Lu$_{3}$SnC (lutetium tin carbide) [Pm-3m]
functional: PBEsol
V/N: 20.6 A^3/atom

FeBi$_{2}$ intermetallic [Pnnm]
functional: HSE06
remark: doubtful: the cell isn't fully relaxed
electronic density of states near the Fermi level (within about 0.2 eV): 0.269 states/eV per atom
spin polarization P close to the Fermi level: 51.98 %
maximum site-projected spin moment: 3.126 μB

BiNO$_{2}$F$_{6}$ [Cmmm]
functional: HSE06+D3
length of lattice vector b: 7.329 Å
c-axis lattice parameter: 5.770 Å
mass density: 4.157 g/cm^3
mean nearest-neighbor separation: 1.732 Å
minimum distance from Bi to its nearest neighbors: 1.985 Å
maximum first-shell bond length around bismuth: 2.000 Å

CuGa2AsS2 [I-4m2]
functional: r2SCAN
V/N: 20.0 A^3/atom

Mg$_{4}$GeSe$_{5}$ [I4/m]
functional: PBEsol
computed band gap: 1.01 eV

L12 TiPt$_{3}$
functional: LDA
Fermi velocity averaged over the Fermi surface: 2.446 10⁵ m/s

La$_{2}$CuSi (lanthanum copper silicide) [Pmm2]
functional: PBEsol
V/N: 22.8 A^3/atom

Ta$_{3}$Ge$_{5}$As [C2]
functional: HISS
V/N: 15.8 A^3/atom

LiInTe2 [P3m1]
functional: PBEsol
lowest zone-centre optic mode frequency (negative when imaginary): 44.23 cm^-1

Sr$_{2}$CrTaO$_{6}$ (strontium chromium tantalum oxide) [I4/m]
functional: HSE06
remark: not the ground state
lattice parameter along the a axis: 5.557 Å
c-axis lattice parameter: 7.908 Å
mass density: 6.857 g/cm^3
mean nearest-neighbor separation: 2.108 Å
Sr–neighbour distance averaged over the 12 closest atoms: 2.787 Å
expt.: a = 5.583 Å (synchrotron X-ray powder diffraction)

dinickel silicide [Fm-3m], lattice fixed to that of Ir$_{2}$Si
functional: PBEsol+DMFT
max. long-lived d moment (PM state): 0.090 μB
maximum instantaneous local moment of a d shell: 1.015 μB
quasiparticle mass renormalisation: 1.415

Zn$_{4}$Hg$_{2}$Se$_{4}$TeS [Cm]
functional: Stillinger-Weber (force field)
V/N: 24.8 A^3/atom

B$_{3}$AlN$_{2}$As$_{2}$ [Cm]
functional: HSE06
ΔH$_{f}$: -0.23 eV/atom

ScAl$_{5}$N$_{6}$ (scandium aluminum nitride) [P-4m2]
functional: PBEsol
remark: doubtful
hole effective mass m$_{h}$* harmonically averaged over directions: 1.215 m0

SnGe3O8 [R-3]
functional: r2SCAN
remark: doubtful: the cell and its end members may not have kept one structure
formation energy referenced to the Pa-3 phases of SnO$_{2}$ and GeO$_{2}$: -13.96 meV per atom

K$_{2}$Ag$_{2}$ThS$_{4}$ (potassium silver thorium sulfide) [C2/m], -0.8% uniaxial deformation along [100]
functional: HSE06
computed smallest direct gap: 2.451 eV
strain energy per atom: 0.364 meV per atom
applied uniaxial stress (σ > 0 for tension): -0.569 GPa